Mo2NbW in Cmmm | DFT-LDA | DOS near EF (about ±0.2 eV) 0.457 states/eV per atom | mean Fermi speed 7.571 10⁵ m/s
LaZn in Pm-3m | GGA-PBEsol (remark: without LO-TO splitting) | highest phonon wavenumber at q = 0 (without LO–TO splitting) 122 cm^-1
wurtzite zinc monoxide in P63mc, under biaxial strain of -1.5% in the (0001) plane | GGA-PBEsol | polycrystalline shear modulus in the Voigt-Reuss-Hill approximation 38.11 GPa | Young's modulus (Voigt–Reuss–Hill average) 105.7 GPa | C11 204.8 GPa | C12 132.3 GPa | C13 121.4 GPa [experiment: unstrained ZnO (P63mc): shear modulus = 44.2 GPa, Young's modulus = 122 GPa (single crystal), C11 = 209.7 GPa (single crystal), C12 = 121.1 GPa (single crystal, 300 K), C13 = 105.1 GPa (single crystal, 300 K)]
ClHLi2 in P4/mmm | HSE06@PBE | theoretical band gap Eg 4.86 eV
LaNi2Si2 in I4/mmm | GGA-PBEsol | ρ(300 K) 25.7 μΩ-cm
CsCl-type RuTi | PET-OMAD-S (machine-learned potential) (remark: without LO-TO splitting) | highest phonon wavenumber at q = 0 (without LO–TO splitting) 215 cm^-1
RuIrAlCu in P3m1 | GGA-PBEsol | atomic volume 13.4 Å³ per atom
sphalerite-type cadmium(II) telluride, 2 GPa | GGA-PBEsol | atomic volume 32.8 Å³ per atom [experiment: CdTe (F-43m) at ambient pressure: volume = 34.01 Å³/atom (diffraction)]
fluorite-type strontium dichloride in Fm-3m | DFT-LDA | atomic volume 26.5 Å³ per atom [experiment: volume = 28.23 Å³/atom (diffraction)]
ordered Ge0.25Si0.75 in P-4m2 | HSE | theoretical band gap Eg 1.07 eV
galena (lead monosulfide) | GGA-PBEsol | atomic volume 25.7 Å³ per atom [experiment: volume = 26.06 Å³/atom (250 K, diffraction)]
rock-salt yttrium monoarsenide in Fm-3m, -4.5% (001) biaxial strain, out-of-plane dimension fixed | PET-OMat-S (machine-learned potential) | strain energy per atom 71.62 meV/atom | average of the two in-plane principal stresses (tension taken as positive) -11.66 GPa
Al2As3B in P3m1 | GGA-PBEsol | atomic volume 19.8 Å³ per atom
AuIn2Sn in P-6m2 | GGA-PBEsol (remark: without LO-TO splitting) | highest phonon wavenumber at q = 0 (without LO–TO splitting) 139 cm^-1
BeZnS2 in P3m1, -3% biaxial strain in the (0001) plane | DFT-LDA | theoretical band gap Eg 2.71 eV
rock-salt NaCl in Fm-3m | GGA-PBEsol | atomic volume 21.9 Å³ per atom [experiment: volume = 22.43 Å³/atom (298 K, diffraction)]
magnesium monoxide (MgO) in Fm-3m | r²SCAN | direction-averaged hole mass mh (harmonic mean) 0.884 m_0
rutile tin(IV) oxide, +1.5% (001) biaxial strain, out-of-plane dimension fixed | GGA-PBEsol | mean distance to the closest neighbouring atom 2.084 Å | shortest bond length from Sn to its first coordination sphere 2.084 Å | longest Sn–X distance (X = first-shell neighbor) 2.104 Å
AlTiW2 in P4/mmm | GGA-PBEsol | C13 122.8 GPa | C33 370.4 GPa | C44 79.03 GPa | direction-averaged Drude plasma frequency 4.991 eV | unscreened plasma energy in the basal plane 3.494 eV | Drude plasma frequency for light polarized along c 7.092 eV
D022 vanadium trialuminide in I4/mmm, under uniaxial strain of +4.5% in the [110] direction, other dimensions fixed | r²SCAN (remark: doubtful) | DOS near EF (about ±0.2 eV) 0.170 states/eV per atom
rock-salt NbC in Fm-3m, at 7.5 GPa | GGA-PBE | C44 173.2 GPa | Poisson's ratio (Hill) 0.233 | longitudinal wave speed cL in a polycrystal 8.858 km/s | isotropic aggregate VS 5.226 km/s | θD^el 775.4 K [experiment: NbC (Fm-3m) at ambient pressure: Poisson's ratio = 0.22 (298 K); NbC (NaCl type, Fm-3m) at ambient pressure: Debye temperature = 740 K (from elastic constants); NbC (rock salt, Fm-3m) at ambient pressure: C44 = 150 GPa (single crystal)]
platinous sulfide (PtS) in P42/mmc | GW (G0W0@PBE) | theoretical lowest direct bandgap 1.344 eV [experiment: optical gap = 0.8 eV (298 K)]
silver subfluoride (Ag2F) in P-3m1, +1% uniaxial strain along [1-100] | GGA-PBEsol | ρ(300 K) 14.4 μΩ-cm [experiment: unstrained Ag2F (P-3m1): resistivity = 90.9 μΩ cm (in the basal plane, 295 K, conductivity, along metallic layers)]
hexagonal diamond elemental silicon, +1.6% uniaxial deformation along [11-20] | GGA-PBEsol | atomic volume 20.2 Å³ per atom [experiment: unstrained Si (Fd-3m): volume = 20.02 Å³/atom (diffraction)]